With PET-OMat-S (machine-learned potential), we obtain for tetragonal Y3ScPt4 [P4/mmm, #123] a cell volume per atom of 21 A^3/atom.
Calculations on monoclinic TiS2 (titanium disulphide) [Cm, #8] with SCAN+rVV10 yield a cell volume per atom of 19 A^3/atom. As measured, TiS2 (C2/m) has a volume of 39.12 Å³/atom (diffraction).
Calculations on CdHgSeTe [Pm] (+1.6% uniaxial strain along [001]) with MACE-MPA-0 (machine-learned potential) yield a cell volume per atom of 34 A^3/atom.
Calculations on orthorhombic RhAl2 [Cmcm, #63] with LDA yield a cell volume per atom of 14 A^3/atom.
Calculations on orthorhombic Pb3S2Se [Immm, #71] with PET-OMAD-S (machine-learned potential) yield a cell volume per atom of 27 A^3/atom.
With optB88-vdW, we obtain for monoclinic NaTlCdSe2 [C2/m, #12] a cell volume per atom of 29 A^3/atom.
With HSE12s, we obtain for NbNiSi2 [P4/nmm] (remark: doubtful) a cell volume per atom of 14 A^3/atom.
With PBEsol+D3(BJ), we obtain for Be2SSe [P-4m2] (-1.6% uniaxial strain along [110]) a cell volume per atom of 15 A^3/atom.
With optB88-vdW, we obtain for AlAs (aluminium arsenide) ([110] axis strained uniaxially by -3%) a cell volume per atom of 23 A^3/atom. As measured, unstrained AlAs (F-43m) has a volume of 22.67 Å³/atom (diffraction).
With r2SCAN, we obtain for tetragonal Ag2GaBO4 [I-4, #82] (biaxially strained by -0.75% in the (001) plane) a cell volume per atom of 11 A^3/atom.
Calculations on tetragonal FeCu2In4 [I4/mmm, #139] with r2SCAN (remark: not the ground state) yield a cell volume per atom of 18 A^3/atom.
Calculations on BaAuGe3 [I4mm] with vdW-DF3-opt2 yield a cell volume per atom of 23 A^3/atom.
Calculations on tetragonal CdHgSe2 [I-42d, #122] with HSE06 yield a cell volume per atom of 29 A^3/atom.
With SevenNet-l3i5 (machine-learned potential), we obtain for hexagonal Be5Ti [P6/mmm, #191] a cell volume per atom of 9 A^3/atom.
Calculations on FeS [P4/nmm] with HSE06+D3(BJ) yield a cell volume per atom of 15 A^3/atom. When it is measured, the volume is 16.98 Å³/atom (diffraction).
Calculations on tetragonal NiAu3 [P4/mmm, #123] with LDA yield a cell volume per atom of 15 A^3/atom.